According to DFT-HSE06, Ba5Ga (space group No. 123) has a computed band gap E_g of 0.00 eV.
At the vdW-DF3-opt2 level, Ta3C2 (space group No. 164) shows a heat of formation of -0.60 eV/atom.
At the HSE03+SOC level, MgCd (space group P4/mmm) (remark: doubtful: it relaxed to a cell whose proportions differ from the given one's by over 8%) shows a computed band gap E_g of 0.00 eV.
At the rVV10 level, ZrTaSnS6 (space group No. 156) shows a lowest zone-center optical phonon frequency (negative if imaginary) of 23.37 cm⁻¹.
According to r2SCAN+SOC, Al5P3AsSb (space group R3m) (remark: doubtful: the gap is so narrow that the bands may be inverted) has a direction-averaged hole mass m_h (harmonic mean) of 0.275 m_e.
At the DFT-r2SCAN level, germanium dioxide (space group No. 14) (same cell size and shape as TiO2) shows a static ε_r of 29.6. Measurements on unstrained GeO2 (P42/mnm) find a static permittivity of 14.5 (single crystal, in the basal plane, infrared reflectance).
At the N12 level, V2In (space group No. 139) (under biaxial strain of -3% in the (001) plane, other dimensions fixed) shows an average DOS within approximately ±0.2 eV of the Fermi level of 0.668 states/eV per atom, an average band velocity magnitude at E_F of 3.621 10⁵ m/s, an elastic strain energy of 34.07 meV per atom and an average in-plane stress (tensile positive) of -11.95 GPa.
According to DFT-HSE06, Na2MnGeS4 (space group No. 82) has a computed band gap E_g of 3.40 eV.
According to rVV10, Mg2ZnI6 (space group No. 12) has a shear modulus (VRH average) of 9.84 GPa, a modulus of elasticity (Hill average) of 25.46 GPa and a polycrystalline Poisson's ratio ν (Hill average) of 0.293.
At the DFT-HSE06 level, lithium zinc phosphate (space group No. 82) (under uniaxial strain of +1% in the [100] direction, other dimensions fixed) shows a computed E_g (direct) of 7.104 eV.
According to r2SCAN+SOC, ZrMo2N3 (space group P-6m2) (on the lattice of ZrNb2N3) has an average DOS within approximately ±0.4 eV of the Fermi level of 0.535 states/eV per atom.
According to PET-OMat-S (machine-learned potential), Hf2ZrPt3Zn3 (space group No. 38) has a shear modulus (VRH average) of 54.43 GPa, a modulus of elasticity (Hill average) of 145.5 GPa, a maximum zone-centre vibrational frequency of the computational cell of 207.1 cm⁻¹, a ΔH_mix relative to ZrPtZn (P-62m) and HfPtZn (P-62m) of -0.565 meV per atom, a polycrystalline Poisson's ratio ν (Hill average) of 0.337 and a longitudinal sound velocity v_l (polycrystalline) of 4.122 km/s.
At the DFT-PBEsol level, Ba3OTe2 (space group No. 164) shows a volume of 33.5 Å³ per atom.
According to DFT-PBEsol, MnFeAl (space group No. 42) has a density ρ of 6.843 g/cm³, an average nearest-neighbor distance of 2.391 angstrom, a mean nearest-neighbour (NN) distance of manganese for a coordination number of 8 of 2.439 angstrom and a mean nearest-neighbour (NN) distance of iron for a coordination number of 8 of 2.417 angstrom.
At the DFT-PBEsol level, Zr2MoAu (space group P4/mmm) shows a lowest zone-center optical phonon frequency (negative if imaginary) of 104.4 cm⁻¹, a phonon-limited basal-plane resistivity at 300 K of 29.22 micro-ohm cm, a ρ_c (phonon-limited, 300 K) of 21.42 micro-ohm cm, an EPC constant λ of 0.577 and a 300 K electron mean free path of 4.725 nm.
At the r2SCAN+rVV10 level, WMoO4 (space group R3m) shows a computed E_g (direct) of 1.432 eV.
According to PBEsol+D3(BJ), B3N2P (space group No. 119) has a computed band gap E_g of 1.22 eV.
At the DFT-HSE06 level, SrW2O6 (space group No. 12) (ε_biax = -1.5% in the (001) plane) shows a computed E_g (direct) of 2.592 eV, an elastic strain energy of 6.102 meV per atom and an average in-plane stress (tensile positive) of -4.753 GPa.
At the DFT-HSE06 level, HfTiO4 (space group I41md) (+1.2% uniaxial strain along [001]) shows a mean lateral strain ε_lat of -0.394 %.
At the OFR2 level, L12 TiIr3 (5 GPa) shows an average DOS within approximately ±0.2 eV of the Fermi level of 0.667 states/eV per atom and an average band velocity magnitude at E_F of 4.861 10⁵ m/s.
According to DFT-r2SCAN, Pt5GaP (space group No. 123) (under uniaxial strain of -1.5% in the [110] direction) has a lowest zone-center optical phonon frequency (negative if imaginary) of 58.10 cm⁻¹.
At the DFT-PBEsol level, NaRuF6 (space group No. 148) (ε_biax = +0.5% in the (0001) plane) (remark: doubtful: it relaxed to a cell whose proportions differ from the given one's by over 8%; without LO-TO splitting) shows a highest optical phonon frequency at Γ of 652 cm⁻¹.
At the MACE-MPA-0 (machine-learned potential) level, Au2Sb (space group No. 194) shows a heat of formation of 0.01 eV/atom.
At the DFT-HSE06 level, HfZrSi2 (space group No. 38) shows an average DOS within approximately ±0.2 eV of the Fermi level of 0.215 states/eV per atom and an average band velocity magnitude at E_F of 5.670 10⁵ m/s.
At the MACE-MPA-0+D3(BJ) (machine-learned potential) level, V4I5Br3 (space group No. 8) (remark: not the ground state) shows a volume of 30.9 Å³ per atom.
According to DFT-HSE06, manganese (space group No. 166) (ε_biax = +1% in the (0001) plane) (remark: doubtful: the cell may not be fully relaxed) has an average DOS within approximately ±0.2 eV of the Fermi level of 0.826 states/eV per atom, an average band velocity magnitude at E_F of 3.790 10⁵ m/s, an elastic strain energy of 5.259 meV per atom and an average in-plane stress (tensile positive) of 4.719 GPa.
According to DFT-PBEsol, zircon-type lutetium orthovanadate (under uniaxial strain of +1% in the [110] direction) has a static ε_r of 12.1.
At the DFT-r2SCAN level, zinc telluride (space group No. 160) shows a density ρ of 5.605 g/cm³, an average nearest-neighbor distance of 2.646 angstrom, a lattice parameter a of 4.317 angstrom, a length of lattice vector c of 31.88 angstrom and an average Te-site bond length (4 nearest neighbors) of 2.648 angstrom. In the lab, ZnTe (F-43m) shows a density of 5.636 g/cm³ (300 K).
At the DFT-PBEsol level, Hf2W3Mn (space group R-3m) shows an elastic stiffness c33 of 332.6 GPa, an elastic stiffness c44 of 80.75 GPa, a polycrystalline Poisson's ratio ν (Hill average) of 0.327, a longitudinal sound velocity v_l (polycrystalline) of 4.710 km/s, a polycrystalline transverse sound velocity of 2.390 km/s and a Θ_D (elastic) of 311.4 K.
At the DFT-PBEsol level, CoPdNi2In (space group No. 156) shows a lowest zone-center optical phonon frequency (negative if imaginary) of 107.8 cm⁻¹.
According to DFT-PBEsol, TaVB4 (space group No. 191) (remark: without LO-TO splitting) has a highest optical phonon frequency at Γ of 865 cm⁻¹.
At the DFT-HSE06 level, CdSe (space group P3121) (remark: doubtful) shows a computed band gap E_g of 0.81 eV. Experiment gives CdSe (phase not stated) a band gap of 1.74 eV (bulk, direct).